| formula | space group | functional | result | measured |
|---|---|---|---|---|
| rutile O2Sn | P4_2/mnm, #136 | PBEsol | lattice parameter a 4.773 Å; unit-cell edge length c 3.217 Å; ρ 6.830 g/cm³; mean nearest-neighbor separation 2.067 Å; shortest Sn–X distance (X in the first shell) 2.067 Å; longest Sn–X distance (X = first-shell neighbor) 2.073 Å | a = 4.737, c = 3.186 Å (rutile, diffraction), density 6.992 g/cm³ (cassiterite, X-ray density) |
| Co2RuO4 | Imma | PBE | lattice parameter a 5.557 Å; lattice constant b 5.957 Å; unit-cell edge length c 8.626 Å; ρ 6.581 g/cm³; mean nearest-neighbor separation 1.953 Å; shortest Co–X distance (X in the first shell) 1.936 Å | - |